Computed values

Calculations on a two-dimensional structure of MgSnO2 (-1.5% uniaxial strain along the shortest lattice vector) with PBE yield a calculated bandgap energy of 2.4 eV.
Calculations on In3Ag3Au2 [Pmm2] (-1.5% [100] uniaxial strain) with PBEsol yield a calculated bandgap energy of 0.0 eV.
With PBE, we obtain for Al10CoMo [R-3] a calculated bandgap energy of 0.0 eV.
Calculations on In3GaS6 [R3] (-1.5% biaxial strain in the (0001) plane) with r²SCAN yield a calculated bandgap energy of 1.0 eV.
Calculations on Zn2Hg2CdS5 [Imm2] ((010) plane strained biaxially by +1.5%, remaining dimensions unchanged) with mBJ yield a calculated bandgap energy of 1.8 eV.
Calculations on CsCdF2I [Pmmm] (+0.5% biaxial strain in the (001) plane) with PBE+D3(BJ) yield a calculated bandgap energy of 2.3 eV.
Calculations on PtHfSe4 [P2/m] ((100) biaxial strain, ε = +1%) with PBE (remark: doubtful: the gap is so narrow that the bands may be crossed or inverted) yield a calculated bandgap energy of 0.1 eV.
With rev-vdW-DF2, we obtain for MgSO4 [Cmcm] ((001) biaxial strain, ε = -1%) a calculated bandgap energy of 5.8 eV.
With AM05, we obtain for NbFeBa2O6 [P4/mmm] ((110) biaxial strain, ε = -3%) (remark: not the ground state) a calculated bandgap energy of 0.0 eV.
With HSE06, we obtain for SrAl2B2O7 [R32] a calculated bandgap energy of 6.4 eV.
Calculations on wurtzite GaP ((0001) biaxial strain, ε = -0.75%) with r²SCAN yield a calculated bandgap energy of 1.7 eV. When GaP (P63mc) is measured, the band gap is 2.19 eV (nanostructure, film, 10 K, photoluminescence excitation).
Calculations on GaIn5N6 [P3m1] (-0.5% [0001] uniaxial strain) with LDA yield a calculated bandgap energy of 0.0 eV.
With PBEsol, we obtain for CuPt-ordered InGaP2 [R3m] a calculated bandgap energy of 0.4 eV. In the lab, it shows a band gap of 1.8 eV (CuPt-ordered, 298 K, spontaneously ordered sample, approximate value).
With r²SCAN, we obtain for ZrTi2Sr3O9 [P4/mmm] (at a pressure of 8 GPa) a calculated bandgap energy of 2.3 eV.
With PBEsol, we obtain for MgHg3Se2Te2 [P3m1] a calculated bandgap energy of 0.0 eV.
Calculations on InScO3 [R32] (-0.5% [1-100] uniaxial strain) with vdW-DF-cx yield a calculated bandgap energy of 2.9 eV.
Calculations on Co2Pt3Si10 [I4/mmm] (at 3 GPa) with r²SCAN yield a calculated bandgap energy of 0.0 eV.
With HSE06+D3(BJ), we obtain for LiCl [P63mc] a calculated bandgap energy of 7.4 eV. In experiments on LiCl (phase not stated), the band gap is 9.4 eV (minimum gap).
With HSEsol, we obtain for chalcopyrite CuInSe2 [I-42d] (+2.25% uniaxial strain along [110], other dimensions held) a calculated bandgap energy of 0.5 eV. Measurements on unstrained CuInSe2 (chalcopyrite, I-42d) find a band gap of 1.02 eV (300 K).
Calculations on ordered In0.25Ga0.75Se [P3m1] (+1.2% [11-20] uniaxial strain) with HSE06+D3(BJ) yield a calculated bandgap energy of 1.3 eV.
With HSE06@PBE, we obtain for TaLaPb2O6 [R-3] a calculated bandgap energy of 4.0 eV.
With r²SCAN, we obtain for V3Al3N8 [Pm] a calculated bandgap energy of 0.6 eV.
Calculations on Mg3ZnO4 [Cmmm] with HSE06@PBE yield a calculated bandgap energy of 5.0 eV.
With rev-vdW-DF2, we obtain for In2O3 [C2/m] a calculated bandgap energy of 0.9 eV. Experimentally, In2O3 (Ia-3) has a band gap of 2.8 eV (indirect).
Calculations on ordered ZnS0.5Se0.5 [R3m] with HSE06@PBE yield a calculated bandgap energy of 2.6 eV.
With PBEsol, we obtain for GaIn2S3 [Immm] a calculated bandgap energy of 0.0 eV.
Calculations on MgZn4O5 [R3m] (-2.25% biaxial strain in the (0001) plane) with PBEsol yield a calculated bandgap energy of 0.9 eV. When Zn0.8Mg0.2O (alloy, wurtzite, P63mc) is measured, the optical gap is 3.75 eV (film, 300 K, nominal composition, Mg fraction 0.1725 by EDX, Tauc plot of absorption).
With PBE+D3, we obtain for Hg7S5Se2 [I-4m2] a calculated bandgap energy of 0.0 eV.
With PBEsol+U, we obtain for FeTiLa2O6 [Fm-3m] a calculated bandgap energy of 0.0 eV.
Calculations on Ti2BiLiO6 [R3] ((0001) biaxial strain, ε = +1%) with HSE06 yield a calculated bandgap energy of 4.1 eV.
Calculations on LiMn [Pm-3m] (in the MnV lattice) with r²SCAN yield a calculated bandgap energy of 0.0 eV.
With r2SCAN0, we obtain for Pb3Zr2TiO9 [Amm2] (-4.5% biaxial strain in the (100) plane) (remark: doubtful: the step to a band edge, which was taken from another method's bands, may not hold here) a calculated bandgap energy of 4.9 eV.